Calculated properties

According to PBEsol, Hf₃BN₂ in Immm ((001) in-plane biaxial strain of -0.75%) has a volume of 12.0 Å³ per atom.

At the PBEsol level, InFeVBr₆ in P312 (remark: not the ground state) shows a volume of 28.6 Å³ per atom.

At the MACE-MPA-0 (machine-learned potential) level, Al₆N₂P₂SbAs in P1 shows a volume of 18.1 Å³ per atom.

According to r2SCAN+D4, beta-indium monoselenide (+1% [112̄0] uniaxial strain) has a volume of 30.1 Å³ per atom.

According to LDA, Sn₃Ge₂Si in P3m1 has a volume of 26.8 Å³ per atom.

At the r²SCAN level, Mg3ZnO4 in Pmm2 (at 16 GPa) shows a volume of 10.1 Å³ per atom.

At the r²SCAN level, InScCu₂O₂Te₂ in P4mm (external pressure of 5 GPa) shows a volume of 16.6 Å³ per atom.

Experiment gives CaPtAl (Pnma) a volume of 19.82 Å³/atom (293 K, diffraction). At the AM05 level, CaPtAl in P4/nmm shows a volume of 20.5 Å³ per atom.

At the HSE06+D3(BJ) level, AlGaTeSe₂ in Cm shows a volume of 23.8 Å³ per atom.

According to BEEF-vdW, ordered TiSi₀.₅Ge₀.₅ in Pmmm has a volume of 15.4 Å³ per atom.

According to PET-OMAD-S (machine-learned potential), Ba₂Au in R3̄m has a volume of 46.0 Å³ per atom.

Experimentally, unstrained TaCr2 (P63/mmc) has a volume of 14.11 Å³/atom (diffraction). At the HSE06 level, cubic Laves phase TaCr₂ ((111) in-plane biaxial strain of +0.75%) shows a volume of 13.6 Å³ per atom.

At the r²SCAN level, ordered Zn₀.₅Cd₀.₅Te in P4̄m2 (1/1 superlattice) shows a volume of 31.8 Å³ per atom.

At the HSE06+D3(BJ) level, BiAsTe in C2/m (at 1 GPa) shows a volume of 28.7 Å³ per atom.

Experiment gives NiO (Fm-3m) a volume of 9.08 Å³/atom (diffraction). At the PBEsol level, nickel oxide (NiO) in P4₂/mmc shows a volume of 9.6 Å³ per atom.

At the PET-MAD-S 1.6 (machine-learned potential) level, Mo₂Si in I4/mcm shows a volume of 14.3 Å³ per atom.